Computed values

GaAl2P2As [Imm2], +4.5% [001]/[100] shear strain by GFN1-xTB (tight binding) => minimum optical phonon frequency ω_min at the Γ point (imaginary modes negative) 82.65 cm⁻¹
simple cubic Bi by GGA-PBEsol => calculated density 10.36 g cm⁻³, mean nearest-neighbor separation 3.224 Å, lattice parameter a 3.224 Å, ⟨dNN⟩ (Bi site, 6-fold coordination) 3.224 Å [expt.: Bi (trigonal, R-3m): density 9.75 g/cm³ (298 K)]
L12-ordered CrPt3 by r²SCAN => calculated bandgap 0.00 eV
ordered Hg0.375Zn0.625S [P3m1], under biaxial strain of +3% in the (0001) plane by GGA-PBE => lattice parameter a 4.096 Å, unit-cell edge length c 25.82 Å, calculated density 5.244 g cm⁻³, mean nearest-neighbor separation 2.410 Å, shortest Hg–neighbor distance in the first coordination shell 2.567 Å, distance from Hg to its farthest first-shell neighbor 2.572 Å
Hf3ZrO8 [P-4m2], -1% biaxial strain in the (100) plane by GGA-PBE => unit-cell edge length c 10.40 Å, calculated density 9.284 g cm⁻³, mean nearest-neighbor separation 2.074 Å, shortest O–neighbor distance in the first coordination shell 2.067 Å, distance from O to its farthest first-shell neighbor 2.090 Å, perpendicular strain ε⊥ along the (100) normal 0.803 %
ordered In0.5Al0.5N [P3m1], +1% [0001] uniaxial strain by GW (G0W0 from PBE) => calculated lowest direct band-gap energy E_dir 1.680 eV [expt.: In0.5Al0.5N (alloy, wurtzite, P63mc): optical gap 2.56 eV (film, sputtered on sapphire, degenerate n-type 10^20-10^21 cm-3, Burstein-Moss shifted)]
WMo3N4 [P-6m2] by PW91 => DOS at EF 0.340 states/eV per atom
InNaO [P4/mmm] by GGA-PBE => lattice parameter a 3.417 Å, unit-cell edge length c 4.511 Å, calculated density 4.848 g cm⁻³, mean nearest-neighbor separation 2.309 Å
yttrium scandium gallium nitride YScGaN3 [I4mm] by GGA-PBE (remark: doubtful) => harmonic average of the effective mass of holes over crystal directions 0.336 m_0
C, sheet by GGA-PBE (remark: doubtful) => WF 4.51 eV
VBr2 [P-3m1] by LDA+U (remark: not the ground state) => volume per atom 24.4 Å³ per atom
tin lead germanide Sn4PbGe3 [Pm], +0.75% [010]/[001] shear strain by PBE+D3(BJ) => mean density of states in a window of roughly ±0.2 eV centred on EF 0.096 states/eV per atom
PtZn intermetallic [P63/mmc], in the unit cell of PtSn by revTPSS => mean Fermi velocity ⟨vF⟩ 4.944 10⁵ m/s
copper thallium telluride Cu2TlTe2 [I4/mmm], P = 3 GPa by SCAN => volume per atom 22.7 Å³ per atom
VTaC2 [P-6m2] by GGA-PBE (remark: without LO-TO splitting) => highest phonon wavenumber at q = 0 (without LO–TO splitting) 769 cm⁻¹
HfTi8 intermetallic [Amm2], under biaxial strain of -1% in the (001) plane by GGA-PBEsol => mean density of states in a window of roughly ±0.2 eV centred on EF 0.963 states/eV per atom, elastic strain energy 3.075 meV atom⁻¹, average in-plane normal stress (+ tensile, − compressive) -2.411 GPa
Sr2CaV2O7 [I4/mmm] by PBE+U => ΔHf -2.96 eV atom⁻¹
sodium indium oxide NaInO2 [R-3m], under biaxial strain of +0.8% in the (0001) plane by GGA-PBE => lattice parameter a 3.312 Å, unit-cell edge length c 16.53 Å, calculated density 5.386 g cm⁻³, mean nearest-neighbor separation 2.303 Å, shortest O–neighbor distance in the first coordination shell 2.244 Å, distance from O to its farthest first-shell neighbor 2.481 Å [expt.: unstrained NaInO2 (CsCl2I type, R-3m): a = 3.235, c = 16.35 Å]
barium yttrium tantalum oxide Ba2YTaO6 [Fm-3m] by HSE06@PBE => calculated lowest direct band-gap energy E_dir 5.175 eV [expt.: band gap 4.6 eV (powder, diffuse reflectance)]
Hf4TiWSi2O16 [P-4m2] by DFT-LDA => calculated density 7.721 g cm⁻³, mean nearest-neighbor separation 1.790 Å, lattice parameter a 6.596 Å, unit-cell edge length c 6.218 Å, ⟨dNN⟩ (W site, 4-fold coordination) 1.850 Å
ordered SnS0.5Se0.25Te0.25 [C2/m], under biaxial strain of +1% in the (100) plane by GGA-PBEsol => elastic strain energy 1.000 meV atom⁻¹, average in-plane normal stress (+ tensile, − compressive) 0.710 GPa
HfSn2SiO8 [Pmmm] by rSCAN (remark: doubtful: it includes the strain energy of another functional's geometry) => ΔHf -2.53 eV atom⁻¹
ordered PbZr0.5Ti0.5O3 [P21/c] by GGA-PBE (remark: doubtful: it includes the strain energy of another functional's geometry) => ΔHf -2.40 eV atom⁻¹
tetragonal perovskite PbTiO3 by PET-MAD-S 1.6 (machine-learned potential) => volume per atom 13.1 Å³ per atom [expt.: volume 12.63 Å³/atom (diffraction)]